Simulation summary

| Crystal | Symmetry | System | Functional | Remark | Result | experiment |
|---|---|---|---|---|---|---|
| CoRuSi2Zr | #119 | - | PET-OMat-S (machine-learned potential) | - | shear modulus (VRH average) 87.93 GPa; E_VRH 226.3 GPa; C11 280.1 GPa; C12 131.0 GPa; C13 118.3 GPa; C33 296.8 GPa | - |
| Ga3PAsSb | P3m1 | - | PBE | doubtful | shear modulus (VRH average) 32.60 GPa; E_VRH 82.10 GPa; C11 100.5 GPa; C12 40.45 GPa; C13 26.69 GPa; C33 122.7 GPa | - |
| AlGaPSb | #25 | on the lattice of GaAlAsSb | PET-OMat-S (machine-learned potential) | - | shear modulus (VRH average) 33.80 GPa; E_VRH 80.62 GPa; ν (Hill average) 0.193; polycrystalline longitudinal sound velocity 4.796 km/s; speed of sound (shear waves, polycrystal) 2.959 km/s; elastic-constant Debye temperature T_D 324.6 K | - |
| AlN2Sc | #156 | - | SevenNet-0 (machine-learned potential) | - | shear modulus (VRH average) 64.37 GPa; E_VRH 170.7 GPa; C11 249.4 GPa; C12 112.1 GPa; C13 118.1 GPa; C33 276.5 GPa | - |
| CuInNa2P2 | #115 | - | PET-OMAD-S (machine-learned potential) | - | shear modulus (VRH average) 21.63 GPa; E_VRH 55.79 GPa; C11 89.05 GPa; C12 32.86 GPa; C13 22.17 GPa; C33 70.80 GPa | - |
| Pt | #225 | - | EAM (force field) | - | shear modulus (VRH average) 62.12 GPa; E_VRH 173.6 GPa; C11 341.8 GPa; C12 250.0 GPa; C44 76.07 GPa | shear modulus 64 GPa (approximate, sample dependent), Young's modulus 170 GPa (polycrystal, wire), C11 347 GPa (fcc), C12 251 GPa (fcc), C44 77 GPa (fcc) |
| Sr4Pb3 | I-43d | - | PET-OMat-S (machine-learned potential) | - | shear modulus (VRH average) 5.83 GPa; E_VRH 16.23 GPa; C11 52.83 GPa; C12 11.14 GPa; C44 1.52 GPa | - |
| B3N2As | P63/mmc | - | rVV10 | - | shear modulus (VRH average) 31.30 GPa; E_VRH 84.14 GPa; C11 404.5 GPa; C12 256.5 GPa; C13 0.42 GPa; C33 31.96 GPa | - |
| N2ScY | #141 | - | PET-OMat-S (machine-learned potential) | - | shear modulus (VRH average) 127.5 GPa; E_VRH 306.8 GPa; C11 328.7 GPa; C12 87.42 GPa; C13 93.37 GPa; C33 344.1 GPa | - |
| CdMg2S4Sn | #123 | - | MACE-MPA-0 (machine-learned potential) | - | shear modulus (VRH average) 27.99 GPa; E_VRH 73.08 GPa; C11 101.3 GPa; C12 45.14 GPa; C13 40.91 GPa; C33 107.6 GPa | - |
| Ag7Li | #225 | on the lattice of LiPd7 | GFN1-xTB (tight binding) | - | shear modulus (VRH average) 57.50 GPa; E_VRH 160.1 GPa; C11 290.8 GPa; C12 224.9 GPa; C44 83.49 GPa; ν (Hill average) 0.392 | - |
| NbP | #109 | - | PBEsol | - | shear modulus (VRH average) 106.0 GPa; E_VRH 270.6 GPa; C11 343.9 GPa; C12 169.3 GPa; C13 138.2 GPa; C33 261.8 GPa | C11 350 GPa (tetragonal non-centrosymmetric, single crystal, 77 K, ultrasound pulse-echo), C33 280 GPa (tetragonal, 1.8 K, ultrasound pulse-echo with density) |